Computed values

InKMo2O8 (space group P-3m1)
functional: DFT (LDA)
average electronic part of the relative permittivity: 3.107
isotropically averaged refractive index n(λ → ∞): 1.763
extraordinary minus ordinary refractive index: -0.063

Ca2GaIn3Te8 (space group Pm), +1.2% biaxial strain parallel to (010)
functional: hybrid DFT (HSE06)
remark: without LO-TO splitting
highest-frequency Γ mode without LO–TO splitting: 216 cm^-1

alpha-BiO5PbV, pressure: 7.5 GPa
functional: r2SCANh
theoretical smallest direct gap: 3.758 eV

HfSe6Te2Zr3 (space group P3m1)
functional: r2SCAN+D3(BJ)
density of states within about 0.4 eV of the Fermi energy: 0.184 states/eV per atom

CdMg2Se5Zn2 (space group I-4m2)
functional: DFT (r2SCAN)
lowest optical-branch frequency at the BZ center (negative for an imaginary mode): 41.58 cm^-1
Tr(κL)/3 at 300 K: 7.572 W m-1 K-1
basal-plane (⊥ c) lattice thermal conductivity at T = 300 K: 8.961 W m-1 K-1
directionally averaged lattice thermal conductivity at 300 K without isotope scattering: 7.892 W m-1 K-1

AsPS6Sn2 (space group R3)
functional: DFT (PBEsol)
remark: doubtful: it includes the strain energy of another functional's geometry
E_f: -0.24 eV atom⁻¹

N2OTi2 (space group C2/m)
functional: BEEF-vdW
E_f: -1.84 eV atom⁻¹

BaPb3S6Sr2 (space group C2/m)
functional: RS-DDH
theoretical electronic band gap: 2.61 eV

Si5Sn (space group Imm2), [001] axis strained uniaxially by -1.5%
functional: DFT (PBEsol)
longest Sn–X distance (X = first-shell neighbor): 2.585 angstrom
mean ε_trans: 0.451 %

B2 InRh
functional: DFT (PBEsol)
lattice parameter a: 3.190 angstrom
D_calc: 11.14 g/cm^3
mean nearest-neighbour distance: 2.763 angstrom
experiment: a = 3.196 Å (diffraction)

RbNbO3 (space group P4mm)
functional: hybrid DFT (HSE06)
theoretical electronic band gap: 3.06 eV

F6FeLi (space group R-3), applied [0001]–[11-20] shear of +5.4%
functional: DFT (PBEsol)
net spin moment: 0.38 Bohr magnetons per atom

Ag2CdSe4 (space group I41/a)
functional: r2SCAN+rVV10
remark: doubtful: the cell's symmetry or starting geometry may have kept it from a lower structure
density of states within about 0.4 eV of the Fermi energy: 0.325 states/eV per atom

In3BP4 (space group P-4m2)
functional: GFN1-xTB (tight binding)
lowest optical-branch frequency at the BZ center (negative for an imaginary mode): 35.92 cm^-1

Cd5Se3Te2 (space group R3m), uniaxially strained by +1.5% along [0001], zero transverse strain
functional: DFT (PBEsol)
remark: without LO-TO splitting
highest-frequency Γ mode without LO–TO splitting: 185 cm^-1

Ga3AlPN3 (space group Pm), +0.8% uniaxial strain along [100]
functional: DFT (r2SCAN)
V/N: 13.1 Å3/atom

AlInZr2 (space group I4/mmm), in the Zr2ZnIn lattice
functional: DFT (r2SCAN)
mean nearest-neighbour distance: 3.036 angstrom
average distance from the Al site to its 12 nearest neighbors: 3.058 angstrom

Hg2MgTe6Zn3 (space group P3m1), [0001] axis strained uniaxially by -2.4%
functional: hybrid DFT (HSE06)
V/N: 31.5 Å3/atom

Sc5C (space group R-3m)
functional: DFT (PBEsol)
elastic tensor component C33: 122.0 GPa
elastic tensor component C44: 19.25 GPa
isotropic Poisson ratio (VRH): 0.291
isotropic aggregate VP: 5.855 km s⁻¹
polycrystalline transverse sound velocity: 3.177 km s⁻¹
elastic Debye temperature θD: 384.6 K

Ag2GeHgS2Te2 (space group C2)
functional: MACE-MPA-0 (machine-learned potential)
lowest optical-branch frequency at the BZ center (negative for an imaginary mode): 23.48 cm^-1

HfSH2 (space group R3m)
functional: PET-OMAD-S (machine-learned potential)
V/N: 10.6 Å3/atom

AgCuHf2 (space group P4/mmm)
functional: optB88-vdW
remark: doubtful: it includes the strain energy of another functional's geometry
E_f: -0.01 eV atom⁻¹

Ba3GeO2S3 (space group Cmm2)
functional: mBEEF
remark: doubtful: the cell and its end members may not have kept one structure
enthalpy of mixing ΔH_mix from the P-43m end members Ba3GeO5 and Ba3GeS5: 8.589 meV/atom

rutile MgF2 (space group P42/mnm)
functional: HSE06@PBE
theoretical electronic band gap: 9.34 eV
experiment: band gap = 12.4 eV (reflectance)

BeCd2Se3 (space group P3m1)
functional: DFT (LDA)
V/N: 23.3 Å3/atom

C3Hf2Nb (space group P-3m1), [0001] axis strained uniaxially by +1.6%
functional: hybrid DFT (HSE06)
theoretical electronic band gap: 0.00 eV

AlGa2P3 (space group I-4m2)
functional: DFT (r2SCAN)
V/N: 20.3 Å3/atom

Pb2Rh (space group I4/mcm)
functional: DFT (PBEsol)
remark: without LO-TO splitting
highest-frequency Γ mode without LO–TO splitting: 181 cm^-1

HI2K (space group I4/mcm)
functional: r2SCAN+D3(BJ)-ATM
highest zone-center phonon frequency of the computed cell: 773.5 cm^-1

Cd3HgMgTe5 (space group R3m)
functional: PET-OMat-S+D3(BJ) (machine-learned potential)
E_f: -0.39 eV atom⁻¹

F6RbRh (space group R-3m)
functional: PBEsol+SOC
density of states within about 0.2 eV of the Fermi energy: 0.815 states/eV per atom
highest spin magnetic moment among all atomic sites: 1.145 μB
largest single-atom μ_orb (magnitude): 0.212 μB

O4SbSc (space group Cmmm), [010] axis strained uniaxially by +0.8%
functional: PET-OMat-S+D3(BJ) (machine-learned potential)
strain energy: 0.657 meV/atom
applied uniaxial stress (σ > 0 for tension): 2.140 GPa